Calculated properties

Hf2MnRh intermetallic [P4/mmm], +1.6% strain applied along the [110] axis / MN15-L / DOS within ~0.2 eV of E_F: 0.265 states/eV per atom
FeAuF6 [R-3] / DFT (LDA) / max. atomic spin moment m_s: 3.564 μ_B
B3PAsSb [Imm2], under 9 GPa / OFR2 / cell volume per atom: 13.5 Å3/atom
copper silver vanadium telluride CuAg2VTe4 [P-42m] / DFT-HSE06 / theoretical E_g: 1.21 eV
Ta2Se [P4/nmm], +2.4% uniaxial strain along [100] / r2SCAN-L / theoretical E_g: 0.00 eV; vs observed: unstrained Ta2Se (P4/nmm): band gap = 0 eV (a metal, no gap)
SnS2 [Ibam] / r2SCAN+D3(BJ) / lowest zone-centre optic mode frequency (negative when imaginary): 63.50 cm⁻¹
RbKTl2Au4Te4 [C2/m] / SevenNet-l3i5 (machine-learned potential) / cell volume per atom: 33.2 Å3/atom
RbCaCO3F [P-6m2] / r2SCAN+D3(BJ) / electron effective mass m*: 0.57 m_0